ordered CdS0.5Te0.5 (P3m1), P3m1 order with 25% unlike pairs / GGA-PBEsol / theoretical bandgap 0.00 eV
Li6AsO5Cl (F-43m), +2.25% biaxial strain in the (001) plane, other dimensions held / rSCAN / theoretical bandgap 4.42 eV
rutile-type zirconium oxide / GW (G0W0 from PBEsol) / theoretical bandgap 5.14 eV; vs expt.: ZrO2 (P21/c): band gap = 5.5 eV
VSnHfSe6 (P3m1) / GGA-PBE / theoretical bandgap 0.00 eV
MoSi3C4 (P3m1), +2.25% shear strain between [11-20] and [1-100] / GFN1-xTB (tight binding) / theoretical bandgap 0.00 eV
ordered SnS1.5Te0.5 (C2) / GLLB-SC / theoretical bandgap 2.81 eV
ordered AlP0.25As0.25Sb0.5 (Cm) / HSE06@PBE / theoretical bandgap 1.49 eV
Co3NiSi8 (I4/mmm), +1.5% uniaxial strain along [110], other dimensions held / GGA-PBE / theoretical bandgap 0.00 eV
ScSb3Se2Te4, sheet, +4.8% uniaxial strain in its plane, at right angles to a shortest lattice vector, other dimensions held / GGA-PBEsol / theoretical bandgap 0.69 eV
wurtzite magnesium telluride, +2% biaxial strain in the (0001) plane, other dimensions held / GW (G0W0 from PBE) / theoretical bandgap 3.30 eV; vs expt.: unstrained MgTe (β, wurtzite, P63mc): band gap = 3.49 eV (direct)
BiSbO4 (bismuth antimonate) (P-1), at 5 GPa / GGA-PBE / theoretical bandgap 1.96 eV
ordered SnPtS2Te1.5Se0.5, two-dimensional structure, +4.5% uniaxial strain along a shortest lattice vector / HSEsol (remark: doubtful: the step to a band edge, which was taken from another method's bands, may not hold here) / theoretical bandgap 0.00 eV